Simulation summary

ScTiTaO6 (space group P-31c) by r2SCAN → elastic Debye temperature θ$_{D}$ 592.8 K
In$_{2}$CuAu (space group P$\bar{6}$m2, No. 187) by PET-OMat-S (machine-learned potential) → E$_{f}$ 0.0 eV atom⁻¹
CsPbCO3F (space group P-6m2) by WC → volume per atom 18 A^3/atom; vs measured: volume 18.35 Å³/atom (293 K, diffraction)
PtDySb (space group I$\bar{4}$m2, No. 119) by rMS-RPBEl → total magnetic moment per atom 0.0 Bohr magnetons per atom
TiPt3S3Se5 (space group P3m1) by LDA → density of states within about 0.4 eV of the Fermi energy 0.323 states/eV per atom
Ge3Si (space group P21/m), -2% biaxial strain in the (001) plane by GFN1-xTB (tight binding) (remark: without LO-TO splitting) → ω$_{max}$(Γ) 446 1/cm
hcp Ar (space group P6$_{3}$/mmc, No. 194) by HSE06+D3 → CBM effective mass 0.60 mₑ; vs measured: Ar (solid, Fm-3m): electron mass 0.45 m_e (from Wannier series of methyl iodide impurity, impurity absorption spectra)
ordered PbS$_{0.4}$Te$_{0.6}$ (space group R$\bar{3}$m, No. 166) by HSE06 → calculated lowest direct bandgap 1.095 eV
SiP$_{2}$O$_{7}$ (space group P6$_{3}$/m, No. 176) by r2SCAN → calculated E$_{g}$ 7.0 eV
RuScNaH$_{6}$ (space group F$\bar{4}$3m, No. 216) by r2SCAN → volume per atom 8 A^3/atom
Al$_{4}$BaO$_{7}$ (space group C2/c, No. 15), uniaxial strain ε = +2.4% along [001] by rigid-ion Morse (force field) → volume per atom 13 A^3/atom
ScIrCoSn (space group F-43m) by r2SCAN → density of states within about 0.2 eV of the Fermi energy 0.309 states/eV per atom, average Fermi velocity 5.544 10⁵ m/s, degree of spin polarisation around E$_{F}$ 66.03 %, Hill shear modulus 74.41 GPa, E$_{VRH}$ 193.5 GPa, c$_{11}$ 227.7 GPa
Pd$_{5}$Pt (space group P$\bar{6}$2m, No. 189) by MACE-MPA-0 (machine-learned potential) (remark: without LO-TO splitting) → ω$_{max}$(Γ) 189 1/cm
Ag8Ga (space group I4/mmm), on the lattice of Ag8Pb by PET-OMat-S (machine-learned potential) → Hill shear modulus 14.30 GPa, E$_{VRH}$ 39.41 GPa, c$_{11}$ 74.36 GPa, c$_{12}$ 36.98 GPa, c$_{13}$ 48.66 GPa, c$_{33}$ 66.10 GPa
Rb2I3BrF2 (space group I4mm) by PET-MAD-S 1.6 (machine-learned potential) → c$_{11}$ 19.57 GPa, c$_{12}$ 12.80 GPa, c$_{13}$ 6.94 GPa, c$_{33}$ 74.26 GPa, c$_{44}$ -1.62 GPa
beta-O (space group R$\bar{3}$m, No. 166) by rSCAN → total magnetic moment per atom 1.0 Bohr magnetons per atom
Li$_{3}$BrI$_{2}$ (space group Imm2, No. 44) by PBEsol → a 4.365 Å, b lattice parameter 13.10 Å, c-axis length 6.119 Å, volumetric mass density 3.364 g/cc, mean nearest-neighbour distance 2.592 Å
Bi$_{10}$NbTiLa$_{6}$ (space group P$\bar{3}$1m, No. 162), (0001) plane strained biaxially by +1% by PET-OMAD-S (machine-learned potential) → volume per atom 29 A^3/atom
Al$_{4}$CuRh (space group C2/m, No. 12) by r2SCAN → volume per atom 14 A^3/atom
SnCr$_{2}$CdO$_{6}$ (space group R3, No. 146) by PBEsol → total magnetic moment per atom 0.6 Bohr magnetons per atom
Cu2SiSe3 (space group P21/c), +1.5% biaxial strain in the (001) plane, other dimensions held by PBEsol → reciprocal of the direction-averaged inverse hole effective mass 1.159 mₑ, strain energy 3.220 meV per atom, avg. in-plane stress (+ = tension) 1.703 GPa
VTi$_{3}$C$_{2}$P$_{2}$ (space group P$\bar{3}$m1, No. 164), uniaxial strain ε = +1.2% along [0001] by r2SCAN → density of states within about 0.4 eV of the Fermi energy 0.434 states/eV per atom, strain energy 1.701 meV per atom, uniaxial stress (tension positive) 3.585 GPa
AgLi$_{2}$F$_{3}$ (space group P$\bar{3}$m1, No. 164), under an applied pressure of 1.5 GPa by AM05 → volume per atom 10 A^3/atom
GaHgCsF$_{6}$ (space group P312, No. 149) by PBEsol (remark: doubtful: two programs disagree under PBEsol) → reciprocal of the direction-averaged inverse hole effective mass 8.457 mₑ